Computed values

In experiments on MnFe4B2P (alloy, tetragonal Cr5B3 type, I4/mcm), the saturation moment per atom is 0.9387 μB (5 K, SQUID magnetometry). At the PBEsol level, tetragonal MnFe4B2P in I4/mcm shows a net magnetic moment μ of 1.02 μB/atom.
According to PET-OMat-S (machine-learned potential), hexagonal Zr3W2Si3 in P6_3/mcm ([11-20]–[1-100] shear strain: +3.6%) has a strain energy of 6.009 meV atom⁻¹ and a shearing stress of 3.139 GPa.
According to PET-OMAD-S (machine-learned potential), Sn3Ge3N8 in Pm (+2.25% biaxial strain in the (001) plane) has a cell volume per atom of 14.6 A^3/atom.
At the PBE level, Na2BiSbO6 in R3 (+1% biaxial strain in the (0001) plane) (remark: doubtful) shows a direction-averaged hole mass m_h (harmonic mean) of 5.994 m₀.
At the CHGNet 0.3.0 (machine-learned potential) level, rhombohedral Mg2CdHg3O6 in R3 shows a cell volume per atom of 16.0 A^3/atom.
According to PBE, 4H-ZnS ((0001) biaxial strain, ε = -2.25%) has a strain energy of 10.53 meV atom⁻¹ and an average in-plane stress (tensile positive) of -3.527 GPa.
According to PET-OMAD-S (machine-learned potential), cubic ordered CdS0.75Se0.25 in P-43m has a cell volume per atom of 25.5 A^3/atom.
At the MACE-MPA-0 (machine-learned potential) level, a 2D sheet of ZrS2 (+1% in-plane biaxial strain) shows a lowest zone-center optical phonon frequency (negative if imaginary) of 158.6 cm⁻¹.
According to PBEsol, a 2D sheet of NiV2O6 (+1.5% in-plane biaxial strain) (remark: doubtful) has an electron effective mass of 3.17 m₀.
At the WC level, orthorhombic Ta5CrC6 in Cmmm shows a D(E) averaged from about 0.4 eV below to about 0.4 eV above E_F of 0.316 states/eV per atom, an electron spin polarization in an energy window around E_F of 1.58 % and a largest atomic spin magnetic moment of 1.998 μB.
At the MACE-MPA-0 (machine-learned potential) level, AgCuO4 in Imma (-2% uniaxial strain along [010]) shows a cell volume per atom of 14.2 A^3/atom.
At the PBE level, cubic LiIrZn2 in Fm-3m shows a lowest zone-center optical phonon frequency (negative if imaginary) of 157.5 cm⁻¹.
At the PBE level, monoclinic Sc5AlN6 in C2/m ((001) biaxial strain, ε = +1%) shows a calculated VBM–CBM gap of 0.21 eV.
Experimentally, CuGa2O4 (amorphous) has an optical gap of 3.59 eV (film, as-deposited by RF sputtering, not crystallized, Tauc plot). According to LDA+U, spinel CuGa2O4 in Fd-3m has a calculated VBM–CBM gap of 0.00 eV.
According to HSE06@PBE, monoclinic In3YAl2N6 in Cm has a calculated smallest valence-to-conduction band gap at the same k-point of 1.912 eV.
At the PBE level, tetragonal ordered Ga0.5Al0.5Sb in P-4m2 shows a calculated smallest valence-to-conduction band gap at the same k-point of 0.669 eV.
At the PBE level, monoclinic PdNiSi2 in P2_1 ((010) biaxial strain, ε = -1%) shows a maximum first-shell Pd–neighbour separation r_max of 3.088 Å and an out-of-plane strain normal to (010) of 1.700 %.
In the lab, WSSe (P3m1) shows an optical gap of 1.89 eV (film, 1 layer, 4 K, reflectance contrast and photoluminescence). According to rev-vdW-DF2, monoclinic WSSe in P2/m (using the CrSSe cell parameters) has a calculated VBM–CBM gap of 0.00 eV.
At the LDA level, rhombohedral VBO3 in R-3c (using the CrBO3 cell parameters) shows a D(E) averaged from about 0.2 eV below to about 0.2 eV above E_F of 0.408 states/eV per atom, an electron spin polarization in an energy window around E_F of 100 % and a largest atomic spin magnetic moment of 1.865 μB.
According to PBE, Tl3I2Br in P-6m2 (remark: without LO-TO splitting) has a highest phonon wavenumber at q = 0 (without LO–TO splitting) of 91 cm⁻¹.
Experimentally, InS (Pnnm) has a formation enthalpy of -138.1 kJ/mol, or -0.7157 eV/atom (298.15 K). According to PBE+D3(BJ), hexagonal InS in P6_3/mmc (optimized from the NiAs prototype) has a formation enthalpy of -0.49 eV atom⁻¹.
According to rev-vdW-DF2, hexagonal B2NSb in P-6m2 (using the B2NAs cell parameters) has a mean nearest-neighbour distance of 1.764 Å and a mean Sb-site bond distance (CN = 3) of 1.764 Å.
Experimentally, Te (P3121) has a band gap of 0.33 eV (298 K). At the r2SCAN+D4 level, Te-I shows a calculated smallest valence-to-conduction band gap at the same k-point of 0.370 eV.
Experimentally, AlP (F-43m) has a band gap of 2.42 eV (cubic). At the WC level, zinc-blende AlP shows a calculated VBM–CBM gap of 1.44 eV.
According to MACE-MPA-0 (machine-learned potential), cubic ordered Ba0.75Sr0.25Te in Pm-3m (uniaxial [110] strain of -2%) has a strain energy of 2.181 meV atom⁻¹ and a uniaxial tensile stress (negative in compression) of -0.811 GPa.
At the vdW-DF-cx level, tetragonal BaPbSn2O6 in P4/mmm (uniaxial [110] strain of +0.8%) shows a calculated VBM–CBM gap of 1.06 eV.
At the PW91 level, trigonal Cd2Hg2S3Se in P3m1 shows a cell volume per atom of 27.4 A^3/atom.
According to rev-vdW-DF2, AlBSb2 in Pmma has a lattice constant a of 7.166 Å, a cell length b of 4.023 Å, a c lattice constant of 7.270 Å, a mass per unit volume of 4.458 g cm⁻³ and a mean nearest-neighbour distance of 2.273 Å.
According to PBEsol, Y2InGaO6 in P-6m2 (on the lattice of Sc2InGaO6) has an electron effective mass of 0.41 m₀.
According to r2SCAN, CdMnSeTe in P3m1 has a net magnetic moment μ of 1.25 μB/atom.
At the PBEsol level, monoclinic InGa3N2As2 in Pm ((001) biaxial strain, ε = +0.75%) shows a maximum first-shell Ga–neighbour separation r_max of 2.063 Å and an out-of-plane strain normal to (001) of -0.626 %.
According to PBE, rhombohedral Li2ZrMoO6 in R3 (under 7.5 GPa) has a change in cell volume of -6.261 %.